Computed values

OFR2 run on CaMo2O4 (calcium molybdenum oxide) in Cmcm, neutral O self-interstitial, 42-atom cell, from the pure elements (remark: doubtful: it includes the strain energy of another functional's geometry) finished: E_f = -1.32 eV
OFR2 run on WSi (tungsten silicide) in P4/nmm, Ge atom occupying a Si lattice site, 1 in 16 (remark: doubtful: it includes the strain energy of another functional's geometry) finished: substitution energy = 0.74 eV
DFT (r2SCAN) run on GaB2P2Sb(11-20) surface in P3m1, 3.6 Å film finished: surface energy γ = 0.62 J m-2
DFT (r2SCAN) run on In2GaP2Sb(010) surface in Cm, 8.4 Å film finished: calculated energy band gap = 1.36 eV
rVV10 run on 1T-VS2, Cl atom occupying a S lattice site, 1 in 18 finished: substitution energy = -0.94 eV
DFT-PBEsol run on Nb-Ir-Al compound NbIr4Al5 in P4/mmm finished: electronic density of states near the Fermi level (within about 0.4 eV) = 0.288 states/eV per atom
PET-MAD-S 1.6 (machine-learned potential) run on Ti5SbP2 in I4/mcm finished: Voigt–Reuss–Hill shear modulus = 79.81 GPa, aggregate Young's modulus Y (VRH) = 195.9 GPa, C11 = 245.7 GPa, C12 = 64.62 GPa, C13 = 67.30 GPa, C33 = 193.5 GPa
r²SCAN-L run on triclinic CuWO4 (remark: not the ground state) finished: electronic density of states near the Fermi level (within about 0.4 eV) = 0.076 states/eV per atom, electron spin polarization in an energy window around EF = -20.96 %, highest spin moment of any atom = 0.648 Bohr magnetons [observed: ordered moment 0.67 μB (for Cu)]
DFT-PBEsol run on Cs2AgAuCl6 in I4/mmm finished: average volume per atom = 28.4 A^3/atom [observed: volume 29.98 Å³/atom (diffraction)]
PBEsol+D3(BJ) run on MgCd3Zn2O6 in R3, neutral Cd vacancy, 24-atom cell finished: total spin moment ms of the cell = 2 Bohr magnetons, highest spin moment of any atom = 0.438 Bohr magnetons
DFT-PBEsol run on Sc3Ti5N8 (scandium titanium nitride) in R-3m finished: E_form = -1.99 eV per atom
GAM run on Cu3AuAg6 in C2 (remark: doubtful: it includes the strain energy of another functional's geometry) finished: enthalpy of mixing ΔH_mix from the Immm end members Au2Ag3 and Cu2Ag3 = 2.433 meV/atom